{"formula": "Sc4Ag2CuAl", "sg": "R-3m", "xc": "HSE", "V/N [Å^3/atom]": 19.4}
{"formula": "Nb2Co2GeSi", "sg": "Pmc21", "xc": "PET-OMat-S (machine-learned potential)", "V/N [Å^3/atom]": 13.9}
{"formula": "MgCrMn2B4", "sg": "Pmmm", "xc": "GGA-PBEsol", "V/N [Å^3/atom]": 8.9}
{"formula": "Hf2PtNi3Al2", "sg": "P3m1", "xc": "MACE-MPA-0 (machine-learned potential)", "V/N [Å^3/atom]": 15.2}
{"formula": "Ge2H6O2S", "sg": "Cmcm", "xc": "r²SCAN+D3(BJ)", "V/N [Å^3/atom]": 13.9}
{"formula": "C10H14O4Pt", "sg": "P-1", "xc": "r²SCAN+rVV10", "V/N [Å^3/atom]": 9.0, "measured": "volume = 9.54 Å³/atom (200 K, diffraction)"}
{"formula": "GaSc2N3", "sg": "Cmcm", "case": "biaxially strained by -1.5% in the (100) plane", "xc": "PET-OMAD-S+D3(BJ) (machine-learned potential)", "V/N [Å^3/atom]": 12.0}
{"formula": "AgScInAl", "sg": "Pmmm", "case": "+1.5% [010] uniaxial strain", "xc": "SCAN+rVV10", "V/N [Å^3/atom]": 19.1}
{"formula": "ScAuIn5", "sg": "P4/mmm", "xc": "N12", "V/N [Å^3/atom]": 23.1}
{"formula": "C2N2Te3", "sg": "Pnma", "xc": "HSE06+D3(BJ)", "V/N [Å^3/atom]": 24.2}
{"formula": "C16H10ZnN4S4", "sg": "C2", "xc": "rVV10", "V/N [Å^3/atom]": 11.9}
{"formula": "Ag2TiCl6", "sg": "R-3", "xc": "r²SCAN+D3(BJ)", "V/N [Å^3/atom]": 22.5}